Compound	Space group	System	Method	Remark	Result	experimental value
KLuS2	R-3m	-	HSE	-	computed lowest direct bandgap 4.308 eV	-
Mg2PbSiSb4	I-4	+0.8% biaxial strain parallel to (001)	HSE	-	computed lowest direct bandgap 0.795 eV; strain energy 0.679 meV/atom; average of the two in-plane principal stresses (tension taken as positive) 0.413 GPa	-
YScIn6	P4/mmm	-	HSE	-	lowest optical phonon frequency at Γ (imaginary shown as negative) 53.12 1/cm	-
CsCl-type CoGa	-	uniaxial strain ∥ [001]: +2%	LAK	-	strain energy 1.882 meV/atom; σ (uniaxial, tension positive) 2.306 GPa	-
Zn2AlIn3O8	R-3m	-	DFT-LDA	doubtful: it includes the strain energy of another functional's geometry	ΔE_mix vs. Fd-3m ZnAl2O4 and Fd-3m ZnIn2O4 50.76 meV/atom	-
NbVAu2	P4/mmm	-	GGA-PBEsol	-	mean atomic volume 15.9 A^3/atom	-
Y3ZnGa3Ge2	P-62m	-	GGA-PBEsol	-	elastic stiffness constant C33 150.5 GPa; elastic stiffness constant C44 55.29 GPa; Voigt-Reuss-Hill Poisson ratio ν_VRH 0.269; longitudinal wave velocity of the polycrystalline aggregate 4.694 km s⁻¹; transverse sound velocity v_t of the polycrystalline aggregate 2.639 km s⁻¹; Θ_D (elastic) 325.1 K	-
GeZr2O6	Cm	-	r2SCAN+D3(BJ)	doubtful	m_h* (harmonic average over directions) 2.508 m_0	-
TiMo2Ru	I4/mmm	on the lattice of TiTa2Ru	GAM	-	electronic density of states near the Fermi level (within about 0.2 eV) 0.619 states/eV per atom	-
NiPtCuAl	Pmmm	-	r²SCAN	-	mass density 11.38 g/cm³; mean nearest-neighbour (NN) spacing 2.573 Å; unit cell dimension a 3.517 Å; b-axis length 3.756 Å; length of lattice vector c 3.803 Å; ⟨d_NN⟩ (Ni site, 12-fold coordination) 2.612 Å	-
Sr4SeTeS2	Cmmm	-	r2SCAN+rVV10	doubtful	electron effective mass 0.37 m_0	-
V2Al	I4/mmm	-	DFT-LDA	-	mean atomic volume 13.5 A^3/atom	-
FeRhNi4	Amm2	-	GGA-PBEsol	-	longitudinal wave velocity of the polycrystalline aggregate 6.040 km s⁻¹; transverse sound velocity v_t of the polycrystalline aggregate 3.096 km s⁻¹; Θ_D (elastic) 461.9 K	-
VRuCoSi3	R3m	-2% biaxial strain parallel to (0001)	SevenNet-0 (machine-learned potential)	without LO-TO splitting	highest optical phonon frequency at Γ 315 1/cm	-
TiTaNbRh	F-43m	-	GGA-PBEsol	-	E_f -0.35 eV/atom	-
Pt5Cd	P4/mmm	-	vdW-DF-C09	without LO-TO splitting	highest optical phonon frequency at Γ 192 1/cm	-
ordered Mg0.5Zn0.5La	P4/mmm	-	HSE	without LO-TO splitting	highest optical phonon frequency at Γ 187 1/cm	-
zinc blende magnesium selenide	F-43m	-	WC	-	mean atomic volume 26.9 A^3/atom	-
Cs2MgH4	I4/mmm	-	HSE	-	unit cell dimension a 4.301 Å; length of lattice vector c 14.98 Å; mass density 3.526 g/cm³; mean nearest-neighbour (NN) spacing 2.316 Å; d_min(Mg–first shell) 1.942 Å; longest center-to-vertex distance in the Mg coordination polyhedron 2.151 Å	a = 4.326, c = 14.76 Å (X-ray and neutron powder diffraction at ambient conditions)
B3Al2P4As	R3m	-	HSE	doubtful: it includes the strain energy of another functional's geometry	E_f -0.23 eV/atom	-
Cu2CdGeS2Se2	Fmm2	biaxially strained by -3.6% in the (001) plane, cell otherwise fixed	r²SCAN	-	computed lowest direct bandgap 0.742 eV	-
PbMg5Se6	C2/m	-	r2SCAN+rVV10	-	electron effective mass 0.41 m_0	-
Ca3GaO	Pm-3m	+0.8% biaxial strain parallel to (001)	r²SCAN	doubtful: the k-mesh, or the interpolation on it, may be too coarse	mass density 3.115 g/cm³; mean nearest-neighbour (NN) spacing 2.586 Å; d_min(Ga–first shell) 3.378 Å; relative change in the (001) interplanar spacing -0.691 %	-
gamma′-Ni3Ga	-	-	GGA-PBEsol	-	mean atomic volume 11.0 A^3/atom	-